First-principles data

| Formula | Space group | System | Functional | Calculated band gap E<sub>g</sub> [eV] | lab value |
|---|---|---|---|---|---|
| ZnPd<sub>3</sub>Mg<sub>2</sub>(110) surface | P4/mmm, #123 | 8.4 Å thick | hybrid DFT (HSE06) | 0.00 | - |
| Al<sub>6</sub>Ti<sub>12</sub>CN<sub>5</sub> | P-31m, #162 | - | rMS-RPBEl | 0.00 | - |
| InNi<sub>2</sub>Lu<sub>2</sub>(100) surface | P4/mbm, #127 | 7.2 Å thick | DFT (PBEsol) | 0.00 | - |
| ZnLi<sub>2</sub>Si(0001) surface | P6<sub>3</sub>/mmc, #194 | 12.2 Å thick | hybrid DFT (HSE06) | 0.00 | - |
| ThTlAuSeS2 | Cmcm | - | PBE0 | 2.73 | - |
| ordered In<sub>0.5</sub>Ga<sub>0.5</sub>P<sub>0.5</sub>As<sub>0.5</sub>(010) surface | Pmm2, #25 | 14.2 Å thick | hybrid DFT (HSE06) | 1.16 | - |
| AlIr<sub>2</sub>Mg<sub>2</sub>(100) surface | Immm, #71 | 7.8 Å thick | DFT (PBEsol) | 0.00 | - |
| Bi5As3Te6 | Pm | - | hybrid DFT (HSE06) | 0.00 | - |
| MnAsSe4 | C2/m | sheet, 2 layers | PBEsol+DMFT | 0.00 | - |
| mcbirneyite (V<sub>2</sub>Cu<sub>3</sub>O<sub>8</sub>) | - | (001) facet, 18.2 Å thick | DFT (r2SCAN) | 0.43 | bulk V2Cu3O8 (P-1): band gap 2.18 eV (powder, diffuse reflectance) |
| Al<sub>3</sub>Pd<sub>2</sub>PtZr<sub>3</sub>(10-10) surface | P-62m, #189 | 6.0 Å thick | hybrid DFT (HSE06) | 0.00 | - |
| Al2InGaTeSe3 | Pm | - | DFT-LDA | 0.63 | - |
| ordered Mg<sub>0.5</sub>Zn<sub>0.5</sub>Se(100) surface | Pmn2<sub>1</sub>, #31 | 4.1 Å thick | DFT (r2SCAN) | 3.33 | - |
| MgPtPdGe | F-43m | - | MS-B86bl | 0.00 | - |
| TaSr<sub>2</sub>NO<sub>3</sub> | Cmcm, #63 | - | vdW-DF-cx | 1.03 | - |
| Ag<sub>6</sub>La<sub>5</sub>Sr | - | (010) film, roughly 8 Å in thickness, a {110} face of the cubic parent, outermost silver substituted with gold | hybrid DFT (HSE06) | 0.00 | - |
| RhNb(100) surface | Pmma, #51 | 13.6 Å thick | hybrid DFT (HSE06) | 0.00 | bulk RhNb (phase not stated): band gap 0 eV (a metal, no gap) |
| RhNi2Zn3 | P4/mmm | (101) surface, 5.5 Å film | hybrid DFT (HSE06) | 0.00 | - |
| HgGeSe(010) surface | P2<sub>1</sub>/m, #11 | 5.9 Å thick | hybrid DFT (HSE06) | 1.19 | - |
| BiPb<sub>2</sub>ScO<sub>6</sub>(010) surface | P2<sub>1</sub>/c, #14 | 11.7 Å thick | hybrid DFT (HSE06) | 2.42 | - |
| In<sub>2</sub>Mg<sub>7</sub> | P-31m, #162 | - | DFT (r2SCAN) | 0.00 | - |
| Pt<sub>4</sub>Si(100) surface | P4/nmm, #129 | 7.9 Å thick | hybrid DFT (HSE06) | 0.00 | - |
| Nb<sub>8</sub>Ta<sub>3</sub> | C2/m, #12 | - | hybrid DFT (HSE06) | 0.00 | - |
| Zr<sub>4</sub>CN<sub>3</sub>(110) surface | P4/mmm, #123 | 9.2 Å thick | HSEsol | 0.00 | - |